- cubic BaZrO3 (space group Pm-3m), at 4 GPa: PBEsol vL (polycrystal) 7.040 km/s, vt (polycrystal) 4.016 km/s, θD^el 547.8 K; vs experimental value: BaZrO3 (Pm-3m) at ambient pressure: Debye temperature = 544 K (from elastic constants, ultrasonic pulse echo)
- monoclinic P₂TeO₈ (space group #12): MACE-MPA-0+D3(BJ) (machine-learned potential) lowest zone-center optical phonon frequency (negative if imaginary) -70.92 1/cm
- zinc-blende indium arsenide (space group #216), (001) biaxial strain, ε = -1%: PBE+D3 (remark: without LO-TO splitting) ω_max(Γ) 209 1/cm; vs experimental value: unstrained InAs (F-43m): highest zone-centre phonon = 215 cm⁻¹ (polycrystal, far-infrared reflectivity)
- InGa2N3 (space group P3m1), +1.2% uniaxial strain along [1-100]: MACE-MPA-0 (machine-learned potential) E(ε) − E(0) 1.092 meV atom⁻¹, uniaxial stress (+ tensile, − compressive) 2.225 GPa
- WSSe, 2D form, +3% in-plane uniaxial strain perpendicular to the shortest lattice vector: PBEsol CBM depth below vacuum 3.86 eV
- γ-cobalt orthosilicate, (110) plane strained biaxially by +2.4%, remaining dimensions unchanged: PBEsol calculated band gap 0.00 eV
- w-boron nitride, (0001) biaxial strain, ε = +2%: HSEsol calculated minimum direct band gap 9.481 eV; vs experimental value: BN (hexagonal (layered), P63/mmc): smallest direct gap = 6.42 eV (film, 300 K, photocurrent excitation spectroscopy)
- orthorhombic Sc₃W₃Sb₂ (scandium tungsten antimonide) (space group #38), at 2 gigapascals: PBE D(E) averaged from about 0.2 eV below to about 0.2 eV above EF 0.827 states/eV per atom
- ZnSiN2 (space group R3m): PBE mean atomic volume 10.8 Å³ per atom
- monoclinic ordered Mg₀.₅Hg₀.₅Se₅ (space group #12): PBE+D3(BJ) ΔEf -0.03 eV/atom
- tetragonal Mg₂SnSiN₄ (space group #82), (001) biaxial strain, ε = +4.5%: HSE06@PBE calculated band gap 3.18 eV
- orthorhombic TiNiSi₂ (titanium nickel silicide) (space group #31): PBE (remark: doubtful: it includes the strain energy of another functional's geometry) ΔEf -0.53 eV/atom
- TaNbMo2Ir4Si4 (space group Pm), -2.4% biaxial strain in the (001) plane, other dimensions held: PBEsol net magnetic moment μ 0.01 μB per atom
- orthorhombic AuInSn intermetallic (space group #38), +1% uniaxial strain parallel to [001]: PET-OMAD-S (machine-learned potential) mean atomic volume 24.0 Å³ per atom
- NaTl-type LiZn (space group Fd-3m): PBE D(E) averaged from about 0.2 eV below to about 0.2 eV above EF 0.301 states/eV per atom, average vF 10.34 10⁵ m/s
- monoclinic NiAu intermetallic (space group #12), (100) biaxial strain, ε = -3%: EAM (force field) mean atomic volume 13.5 Å³ per atom